DFT results

## strontium yttrium oxide SrY₂O₄ in #63, Na incorporated on the Sr sublattice (Na_Sr), 1/4 substitution
HSE12s results
calculated maximum gap around the Fermi energy: 4.520 eV
calculated energy gap between occupied and unoccupied states: 0.146 eV
total magnetic moment per cell: 1 μ_B
max. atomic spin moment ms: 0.258 μ_B
measured: undoped SrY2O4 (Pnma): band gap = 6.1 eV (vacuum-ultraviolet reflectance)

## Cs₃H₂Br in #164, neutral vacancy on the H sublattice (V_H), 24 atoms per supercell, pure elements as reference
optB88-vdW results
remark: doubtful: it includes the strain energy of another functional's geometry
formation energy E_f: 1.6 eV

## ordered ScTe₀.₅S₀.₅ in #160, neutral vacancy on the S sublattice (V_S), 28 atoms per supercell, pure elements as reference
DFT-PBEsol results
formation energy E_f: 4.8 eV

## KNbO3 in Amm2, Zr substituting for Nb, 1 in 8
r2SCAN+D3(BJ)-ATM results
remark: doubtful: the moment doesn't fit the electron count, so bands are partly filled on this k-mesh
calculated maximum gap around the Fermi energy: 2.535 eV
calculated energy gap between occupied and unoccupied states: 0.000 eV